[PBE+D3(BJ)] In4SeS3 in P1: mean electron effective mass = 0.26 m_e
[PET-OMAD-S (machine-learned potential)] trigonal Ga3InB2As6 in P3m1, no. 156: bulk modulus = 74 GPa
[PBEsol] lautite (CuAsS) in Pnma, no. 62, +2.25% (001) biaxial strain, out-of-plane dimension fixed: density of states within about 0.4 eV of the Fermi level = 0.115 states/eV per atom, energy relative to the unstrained cell = 9.285 meV/atom, mean in-plane stress, positive in tension = 3.487 GPa
[PET-MAD-S 1.6+D3(BJ) (machine-learned potential)] tetragonal barium titanium tin oxide Ba2TiSnO6 in P4/mmm, no. 123: volume = 13 Å³/atom
[RPBE] tetragonal Mn-Fe compound MnFe3 in P4/mmm, no. 123, +2% (110) biaxial strain: volume = 12 Å³/atom
[PET-OMat-S (machine-learned potential)] orthorhombic titanium tungsten molybdenum silicide TiW2MoSi8 in Cmmm, no. 65: lowest optical phonon at the zone centre (negative if imaginary) = 102.5 cm⁻¹
[PBE] Sn2BiTaO6 in Fm-3m: formation energy = -1.5 eV/atom
[PBE] tetragonal zirconium copper silicide ZrCuSi2 in P4/nmm, no. 129, -3% (001) biaxial strain: strain normal to the (001) plane = 3.302 %
[PBE] orthorhombic NaGe3P3 in Pmc2_1, no. 26, -3% (001) biaxial strain: volume = 23 Å³/atom; vs lab value: unstrained NaGe3P3 (Pmc21): volume 22.51 Å³/atom (93 K, diffraction)
[PBEsol] CdZnO2 in Pmc21, +0.75% biaxial strain in the (010) plane: energy relative to the unstrained cell = 0.509 meV/atom, mean in-plane stress, positive in tension = 0.880 GPa
[GW (G₀W₀@LDA)] CsCl in Pm-3m, on the lattice of CsBr: calculated smallest direct gap = 7.049 eV; vs lab value: unstrained CsCl (CsCl type, Pm-3m): band gap 8.3 eV (mostly low-temperature values)
[r2SCAN+D3(BJ)] tetragonal Al3GaP2Sb2 in P-4m2, no. 115: mean electron effective mass = 0.40 m_e
[vdW-DF2] hexagonal titanium zinc tin carbide Ti4ZnSnC2 in P-6m2, no. 187: density of states within about 0.2 eV of the Fermi level = 0.523 states/eV per atom
[SCAN] orthorhombic cobalt nickel silicide CoNi3Si8 in Cmmm, no. 65: calculated band gap = 0.0 eV
[r2SCAN] YAl2 in Fd-3m: formation energy = -0.6 eV/atom; vs lab value: formation enthalpy -160 kJ/mol (give or take 0.026, at 298 K, by high-temperature Calvet calorimetry)
[r2SCAN] tetragonal Ru-Ni compound Ru2Ni in P4/nmm, no. 129: formation energy = 0.1 eV/atom
[PBEsol] hcp Pd in P63/mmc, at 6 GPa: lattice constant a = 2.698 Å, lattice constant c = 4.525 Å, density = 12.38 g/cm³, mean distance to the nearest neighbour = 2.698 Å, mean distance from the Pd site to its 12 nearest neighbours = 2.723 Å; vs lab value: Pd (fcc, Fm-3m) at ambient pressure: density 11.99 g/cm³ (293 K)
[mBJ] jadeite (NaAlSi2O6) in C2/c, +0.75% biaxial strain in the (001) plane: mean electron effective mass = 0.49 m_e
[PBE] rhombohedral GaBPSb in R3m, no. 160 (remark: doubtful): static dielectric constant = 13
[PBEsol] monoclinic Ni2GeSi in P2_1/m, no. 11, -0.8% (100) biaxial strain: lattice constant a = 5.228 Å, lattice constant b = 3.386 Å, lattice constant c = 5.595 Å, density = 7.315 g/cm³, mean distance to the nearest neighbour = 2.288 Å, shortest distance from Ge to its first shell of neighbours = 2.323 Å
[r2SCAN] rutile WO2: volume = 11 Å³/atom; vs lab value: WO2 (P21/c): volume 11.09 Å³/atom (diffraction)
[PBEsol] NbSTe, sheet, on the lattice of PtSTe: calculated band gap = 0.0 eV
[PBE] rhombohedral Ag-Cu-Al compound AgCuAl2 in R3m, no. 160, +2% (11-20) biaxial strain: density of states within about 0.2 eV of the Fermi level = 0.301 states/eV per atom, energy relative to the unstrained cell = 6.298 meV/atom, mean in-plane stress, positive in tension = 3.061 GPa
[PBEsol] tetragonal titanium zirconium tin oxide Ti2ZrSnO8 in I-4, no. 82: calculated smallest direct gap = 2.443 eV